First-principles data

[MACE-MPA-0 (machine-learned potential)] MnFePtCo (space group P4mm) (remark: without LO-TO splitting): maximum zone-center phonon frequency (no LO-TO splitting) = 253 cm-1
[SevenNet-0 (machine-learned potential)] ordered GeS₀.₅Se₀.₅ (space group R3̄m) (remark: without LO-TO splitting): maximum zone-center phonon frequency (no LO-TO splitting) = 173 cm-1
[DFT (PBEsol)] ordered TaAs₀.₅P₀.₅ (space group P6̄m2), [112̄0] axis strained by +3%, remaining dimensions unchanged: electronic density of states near the Fermi level (within about 0.2 eV) = 0.162 states/eV per atom, avg. Fermi velocity v_F = 3.601 10⁵ m/s, E(ε) − E(0) = 12.35 meV/atom, stress along the uniaxial loading direction (positive for tension) = 7.863 GPa
[DFT (r2SCAN)] MgPbF₆ (space group P4/mmm), at 1.5 GPa: volume = 17.3 Å³ per atom [measured: MgPbF6 (R-3) at ambient pressure: volume 13.88 Å³/atom (diffraction)]
[DFT (PBEsol)] ordered Mg₀.₈Zn₀.₂O (space group I4/m): lattice constant a = 6.678 Å, cell length c = 4.221 Å, density = 4.280 g/cm^3, average nearest-neighbor distance ⟨d_NN⟩ = 2.096 Å, min. Zn–1NN distance = 2.110 Å, maximum first-shell bond length around zinc = 2.144 Å
[rev-vdW-DF2] Pd2Se3S (space group P21), +1.5% biaxial strain in the (001) plane, other dimensions held: average nearest-neighbor distance ⟨d_NN⟩ = 2.385 Å, min. Se–1NN distance = 2.281 Å, maximum first-shell bond length around selenium = 2.526 Å
[DFT (PBEsol)] ordered AlAs₀.₅Sb₀.₅ (space group R3m) (remark: without LO-TO splitting): maximum zone-center phonon frequency (no LO-TO splitting) = 356 cm-1
[DFT (PBE)] MnAl2B6 (space group C2/m): magnetic moment per atom = 0.23 μB per atom
[optB88-vdW] PtSi₂C₂Sn (space group Imm2), +2% axial strain in the [100] direction (remark: doubtful): electronic density of states near the Fermi level (within about 0.2 eV) = 0.163 states/eV per atom
[DFT (LDA)] V₂MnSi (space group Fm3̄m): electronic density of states near the Fermi level (within about 0.2 eV) = 1.369 states/eV per atom, avg. Fermi velocity v_F = 2.340 10⁵ m/s, spin polarization P close to the Fermi level = 33.55 %, maximum atom-resolved spin moment = 0.615 μB
[DFT (PBE)] VAsBr, 2D sheet (remark: doubtful: the smearing may have much effect on the result): maximum atom-resolved spin moment = 0.670 μB
[revPBE] zinc-blende GaSb (space group F-43m): volume = 30.6 Å³ per atom
[DFT (LDA)] SrPbTiSnO₆ (space group Pmm2), +3% (001) biaxial strain: maximum first-shell bond length around strontium = 2.960 Å, relative change in the (001) interplanar spacing = -2.273 %
[DFT (PBE)] C15 HfV2 (space group Fd-3m): lattice constant a = 7.318 Å, density = 9.502 g/cm^3, average nearest-neighbor distance ⟨d_NN⟩ = 2.736 Å [measured: a = 7.412 Å (diffraction), density 9.3 g/cm³ (Laves C15)]
[DFT (PBE)] ScSb (space group Fm-3m), on the lattice of ScBi: B_0 = 49 GPa [measured: ScSb (Fm-3m): bulk modulus 58 GPa (powder, synchrotron X-ray diffraction under pressure)]
[DFT (PBEsol)] ordered Hf₀.₅Zr₀.₅SnSe₄, 2D sheet: computed E_g^dir = 0.911 eV